DFT results

Q: What does AM05 give for ScRu (Pm-3m) (on the lattice of TiRu)?
A: The θD from elastic constants is 441.9 K.

Task: estimate the DFT (PBEsol) result for rock-salt LaS (Fm-3m) (+1% biaxial strain in the (001) plane).
Answer: D(E) averaged from about 0.2 eV below to about 0.2 eV above EF 0.572 states/eV per atom, ⟨vF⟩ 6.914 10⁵ m/s, free-carrier plasma energy averaged over all directions 5.774 eV, Drude ħω_p (ab-plane component) 5.724 eV, intraband plasma energy for polarisation parallel to the c axis 5.872 eV and orientation-averaged ρλ product 11.07 10⁻¹⁶ Ω m²

Task: estimate the PET-OMat-S+D3(BJ) (machine-learned potential) result for ordered AlP0.5As0.5 (P3m1) (-1.2% biaxial strain in the (11-20) plane).
Answer: isotropic average of the lattice thermal conductivity tensor at 300 K 44.73 W/(m·K), κL perpendicular to c at 300 K 49.22 W/(m·K), c-axis lattice thermal conductivity at 300 K 35.75 W/(m·K) and isotopically pure lattice thermal conductivity κ_pure at 300 K, averaged over x, y and z 44.73 W/(m·K)

Task: estimate the DFT (PBEsol) result for CuWMoAl intermetallic (F-43m).
Answer: lowest optical-branch frequency at the BZ center (negative for an imaginary mode) 165.5 cm⁻¹, e-ph coupling constant 0.427 and electronic MFP λe (T = 300 K) 5.639 nm

Q: What does DFT (PBEsol) give for cadmium(II) telluride (CdTe)?
A: The cell parameter a is 6.470 Å, the volumetric mass density is 5.887 g cm⁻³, the nearest-neighbor distance averaged over all atoms is 2.801 Å, the minimum first-shell distance around Cd is 2.801 Å and the longest Cd bond length in the first coordination shell is 2.801 Å.
Measurements on CdTe (F-43m) find a = 6.481 Å (zincblende, 298 K) and a density of 5.85 g/cm³ (300 K).

Q: What does DFT (PBEsol) give for C2 N1 Ta1 Ti2 (P-3m1)?
A: The lowest optical-branch frequency at the BZ center (negative for an imaginary mode) is 153.8 cm⁻¹, the phonon-limited basal-plane resistivity at 300 K is 14.90 micro-ohm cm, the c-axis electron-phonon resistivity at 300 K is 16.29 micro-ohm cm, the e-ph coupling constant is 0.539 and the electronic MFP λe (T = 300 K) is 5.802 nm.

Task: estimate the PET-MAD-S 1.6 (machine-learned potential) result for calcite-type scandium orthoborate (R-3c) (at 1.5 GPa).
Answer: isotropic average of the lattice thermal conductivity tensor at 300 K 16.62 W/(m·K), κL perpendicular to c at 300 K 16.35 W/(m·K), c-axis lattice thermal conductivity at 300 K 17.17 W/(m·K) and isotopically pure lattice thermal conductivity κ_pure at 300 K, averaged over x, y and z 16.78 W/(m·K)
As measured, ScBO3 (R-3c) at ambient pressure has a thermal conductivity of 23 W/(m K) (along c, 300 K, absolute steady-state longitudinal heat flow).

Q: What does HSE06 hybrid DFT give for tetragonal lead(II) titanate (-1% biaxial strain in the (001) plane)?
A: The theoretical bandgap is 2.97 eV.

Task: estimate the PET-OMat-S (machine-learned potential) result for C3 Si2 Ti1 (P3m1) (+1.5% biaxial strain in the (0001) plane).
Answer: E_strained − E_unstrained 6.688 meV per atom and average in-plane stress (σxx + σyy)/2 (tensile > 0) 6.065 GPa

Q: What does DFT (PBEsol) give for L10 AuCu (P4/mmm) (at 6 GPa)?
A: The cell parameter a is 2.798 Å, the lattice parameter c is 3.517 Å, the volumetric mass density is 15.71 g cm⁻³, the nearest-neighbor distance averaged over all atoms is 2.647 Å, the minimum first-shell distance around Au is 2.647 Å and the longest Au bond length in the first coordination shell is 2.798 Å.
Experiment gives AuCu (tetra-auricupride, P4/mmm) at ambient pressure a density of 15.03 g/cm³. Experiment gives AuCu (P4/mmm) at ambient pressure a = 2.8, c = 3.67 Å (diffraction).

Q: What does DFT-LDA give for the titanium aluminum boride TiAl2B6 (R-3m)?
A: The longitudinal sound speed in the polycrystalline material is 10.73 km/s, the transverse sound velocity vt of the polycrystalline aggregate is 6.418 km/s and the θD from elastic constants is 1048 K.

Task: estimate the RPBE result for the titanium niobium nitride TiNbN (P3m1).
Answer: cell volume per atom 13.3 Å3/atom

Task: estimate the r2SCAN meta-GGA result for D022 vanadium trialuminide (+1.5% uniaxial strain along [110]) (remark: doubtful).
Answer: D(E) averaged from about 0.2 eV below to about 0.2 eV above EF 0.161 states/eV per atom

Task: estimate the r2SCAN+SOC result for the barium copper selenide BaCu2Se2 (I4/mmm) (-0.5% biaxial strain in the (001) plane).
Answer: direction-averaged hole mass mh (harmonic mean) 0.347 m_e

Q: What does DFT (PBEsol) give for pyrite-type gold diantimonide?
A: The Poisson's ratio (Hill) is 0.352, the longitudinal sound speed in the polycrystalline material is 3.570 km/s, the transverse sound velocity vt of the polycrystalline aggregate is 1.707 km/s and the θD from elastic constants is 196.1 K.
In experiments on it, the Debye temperature is 152 K (from 197Au recoil-free fraction, Mössbauer recoil-free fraction).

Task: estimate the PBEsol on HSE06 bands + SOC result for ScInGaN3 (P3m1).
Answer: electron mobility (directional average, 300 K) 273.5 cm²/Vs, mobility of electrons within the basal plane at T = 300 K 263.3 cm²/Vs, c-axis electron mobility at 300 K 294.1 cm²/Vs, directionally averaged hole mobility at 300 K 82.17 cm²/Vs, hole mobility in the ab plane at 300 K 70.67 cm²/Vs and hole mobility along the c axis at 300 K 105.2 cm²/Vs

Task: estimate the DFT (PBEsol) result for TiNbC (P3m1).
Answer: cell volume per atom 13.2 Å3/atom

Task: estimate the r2SCAN+rVV10 result for scheelite strontium tungsten oxide (I4_1/a).
Answer: direction-averaged hole mass mh (harmonic mean) 2.451 m_e

Q: What does PBE+D2 give for antifluorite dilithium sulfide (Fm-3m) (at 1.5 GPa)?
A: The theoretical direct gap Eg,dir is 4.422 eV.

Task: estimate the BLYP result for the tungsten titanium nitride WTiN (Pmn2_1).
Answer: D(E) averaged from about 0.2 eV below to about 0.2 eV above EF 0.540 states/eV per atom

Q: What does WC+SOC give for rock-salt indium(II) telluride (at 6 GPa)?
A: The D(E) averaged from about 0.2 eV below to about 0.2 eV above EF is 0.413 states/eV per atom and the ⟨vF⟩ is 11.05 10⁵ m/s.

Task: estimate the HSE06@PBE result for chalcopyrite lithium gallium ditelluride (at 1 GPa).
Answer: theoretical direct gap Eg,dir 2.644 eV
Measurements on LiGaTe2 (chalcopyrite, I-42d) at ambient pressure find a band gap of 2.41 eV (single crystal, 298 K).

Q: What does PET-MAD-S 1.6 (machine-learned potential) give for thallium gallium selenide (TlGaSe2) (I4/mcm)?
A: The cell volume per atom is 26.6 Å3/atom.
Measurements on it find a volume of 26.01 Å³/atom (diffraction).

Q: What does GW (G0W0 from PBE) give for antifluorite sodium monosulfide (Fm-3m) (at 4 GPa)?
A: The theoretical direct gap Eg,dir is 4.689 eV.